DFT results

B20 PtGa(110) surface, d_slab = 3.5 Å by PBE => calculated bandgap energy 0.00 eV; vs measured: bulk PtGa (B20, P213): band gap = 0 eV (a metal, no gap)
rock-salt ZnO (Fm-3m) by PBEsol => calculated bandgap energy 0.81 eV; vs measured: ZnO (phase not stated): band gap = 3.37 eV (direct, bulk, approximate)
Fe3Co2Ni (P4/mmm, tetragonal) by PBEsol => calculated bandgap energy 0.00 eV
Cs3BiSbBr9 (P3m1, trigonal) by HSE06@PBE => calculated bandgap energy 2.75 eV
Sc2Se2Te (I-4m2) by PBE => calculated bandgap energy 0.00 eV
Sc2InAl3N6 (P31m, trigonal) by BLYP => calculated bandgap energy 2.84 eV
MnBi2Te4 (R-3m, rhombohedral), 2D form, 2-layer slab by HSE06 => calculated bandgap energy 0.98 eV; vs measured: MnBi2Te4 (R-3m): band gap = 0.06 eV (film, 2 layers, 7 eV laser ARPES)
Na2HgO2 (I4/mmm), (110) surface, 4.9 Å film by PBE0@PBE => calculated bandgap energy 4.33 eV
CrRu2O6, 2D form by LDA => calculated bandgap energy 0.00 eV
MoSTe (Cm, monoclinic) by PBE+D2 => calculated bandgap energy 0.65 eV
ordered ZnS0.75Te0.25(11-20) surface (P3m1, trigonal), d_slab = 9.8 Å by PBE0@PBE => calculated bandgap energy 3.29 eV
TiSnGeSiO8 (P1, triclinic) by r2SCAN => calculated bandgap energy 3.98 eV
PtSn, (10-10) film, about 7 Å thick, with Ge for the outermost Sn by LDA => calculated bandgap energy 0.00 eV
Ba2CaPbO (P4/mmm, tetragonal) by MS2 => calculated bandgap energy 0.00 eV
ordered Ta0.5Nb0.5C (R-3m, rhombohedral) by r2SCAN => calculated bandgap energy 0.00 eV
TiNbO4(010) surface (Cmmm, orthorhombic), d_slab = 6.7 Å by LDA => calculated bandgap energy 0.00 eV